First-principles data

crystal	symmetry	system	functional	result	observed
P1 Ta1 Tc1	Pnma	-	r2SCAN	net magnetization 0.0 μB/atom	-
CsPbVO4	Pnma	-	r2SCAN	net magnetization 0.0 μB/atom	-
La1 O6 Ta1 Te1	Cmc2₁	no spin	PBE	ρ 7.09 g cm⁻³; atomisation energy per atom 6.20 eV/atom	-
Hg7O6Cl2	P-1	-	r2SCAN+D4	net magnetization 0.0 μB/atom	-
Mn1 O7 P2 Rb2	Cm	-	r2SCAN+U	largest atomic magnetic moment 4.18 μB; magnetization 0.00 T; energy by which FM order is favored over the best competing order -4 meV per magnetic atom	-
Cl1 F1 Fe1 I1	P4₂mc	-	r2SCAN+rVV10	largest atomic magnetic moment 3.67 μB; magnetization 0.00 T; energy by which FM order is favored over the best competing order -46.3 meV per magnetic atom	-
Br4 F2 K2 V1	I4/mmm	-	r2SCAN+U	ρ 3.30 g cm⁻³; energy above the convex hull of competing phases 16 meV per atom	-
Sr3Ga2P4	C2/c	-	DD-RSH-CAM with spin-orbit coupling	calculated difference between the lowest direct and fundamental band gaps (E_dir − E_g) in DD-RSH-CAM 0.08 eV	-
Pt3 Sn3 Th2 Zr1	P3m1	-	r2SCAN	V/N 25 Å^3/atom	-
Cu1 Ge1 Sc1	P6̄2m	compare: elements	PBEsol	volume calculated with the PBEsol functional 15.71 Å^3/atom; E_form at the PBEsol level -0.717 eV/atom	-
B2 Si1 V2	Pmmn	no spin	PBE	elastic shear modulus 200 GPa; elastic modulus 470 GPa	-
B1 Rh3 Sc1	Pmmm	-	PBEsol	V/N 14 Å^3/atom	B1 Rh3 Sc1 (Pm-3m): volume = 13.56 Å³/atom (diffraction)
Na2BeSnS4	I-4	-	r2SCAN+rVV10	V/N 22 Å^3/atom	-
BaSr2TeO6	I-4	-	r2SCAN	V/N 15 Å^3/atom	-
Al2 Cd1 Se4	R3̄m	-	HSEsol	formation energy per atom -0.9 eV/atom	-
In1 Na1 Sn2	C222₁	-	r2SCAN	ρ 5.15 g cm⁻³; atomisation energy per atom 2.71 eV/atom	-